At the PBEsol level, Pt4TeS3 (I-42m) (remark: doubtful: the gap is so narrow that the bands may be inverted) shows an electron effective mass m* of 0.85 mₑ.
According to r2SCAN, tetragonal Ta2WRu (P4/mmm) has an atomic volume of 16.3 A^3/atom.
At the HSEsol level, marcasite-type FeSe2 (Pnnm) (+1% uniaxial strain along [001]) shows a theoretical Eg (direct) of 2.098 eV.
According to r2SCAN, cubic TaW3 (Pm-3m) (lattice parameters set to TaCo3 values) (remark: without LO-TO splitting) has a maximum zone-center phonon frequency (no LO-TO splitting) of 360 1/cm.
According to rSCAN, LiF (Fm-3m) (remark: doubtful) has an orientationally averaged effective hole mass (harmonic average) of 2.363 mₑ.
At the PBE level, cubic ordered Ta0.75Nb0.25C (Pm-3m) (remark: doubtful) shows a DOS within ~0.2 eV of EF of 0.324 states/eV per atom.
According to PBEsol, tetragonal BeZnS2 (P-4m2) ([100] axis strained uniaxially by +0.5%) has an atomic volume of 16.6 A^3/atom.
According to PBEsol, cubic zinc(II) sulfide (ε_biax = -1% in the (001) plane) has a crystal density of 4.240 g/cm³, a mean distance to the closest neighbouring atom of 2.314 Å, a minimum distance from Zn to its nearest neighbors of 2.314 Å, a longest center-to-vertex distance in the Zn coordination polyhedron of 2.314 Å and a lattice strain perpendicular to the (001) planes of 1.201 %. In experiments on unstrained ZnS (F-43m), the density is 4080 kg/m³, or 4.08 g/cm³ (polycrystal, standard CVD).
At the PBE level, hexagonal titanium (P6/mmm) shows a DOS within ~0.2 eV of EF of 0.991 states/eV per atom, a Fermi velocity averaged over the Fermi surface of 2.140 10⁵ m/s, a Drude plasma energy ħω_p averaged over directions of 2.917 eV, an ωp (basal plane) of 2.888 eV, an unscreened plasma frequency along c of 2.976 eV and a directionally averaged resistivity–mean free path product of 16.38 10⁻¹⁶ Ω m². In the lab, Ti (P63/mmc) shows a plasma energy of 2.52 eV (Drude fit by eye to infrared optical constants).
According to LDA, rhombohedral HfSiC2 (R3m) (ε_biax = +0.5% in the (0001) plane) has a theoretical VBM–CBM gap of 1.18 eV.
According to PW91, alpha-zirconium has a DOS within ~0.2 eV of EF of 1.013 states/eV per atom, a Fermi velocity averaged over the Fermi surface of 2.952 10⁵ m/s, a Drude plasma energy ħω_p averaged over directions of 4.141 eV, an ωp (basal plane) of 3.947 eV, an unscreened plasma frequency along c of 4.502 eV and a directionally averaged resistivity–mean free path product of 12.52 10⁻¹⁶ Ω m².
According to PBEsol, D022 vanadium trialuminide has a lowest zone-center optical phonon frequency (negative if imaginary) of 221.0 1/cm.
At the PBEsol level, titanium mononitride ([110] axis strained uniaxially by -2.4%) shows an atomic volume of 9.2 A^3/atom. In experiments on unstrained TiN (Fm-3m), the volume is 9.49 Å³/atom (diffraction).
According to PET-OMAD-S (machine-learned potential), cubic cadmium(II) sulfide (F-43m) (under biaxial strain of +2.4% in the (001) plane, other dimensions fixed) has an energy relative to the unstrained structure of 10.71 meV/atom and a ⟨σ∥⟩ (tension positive) of 2.742 GPa.
According to r2SCAN, InP3 (R-3m) has a formation energy from the elements of -0.15 eV/atom.
At the LDA level, L21 ZrAu2In shows an atomic volume of 18.4 A^3/atom. In the lab, it shows a volume of 19.05 Å³/atom (diffraction).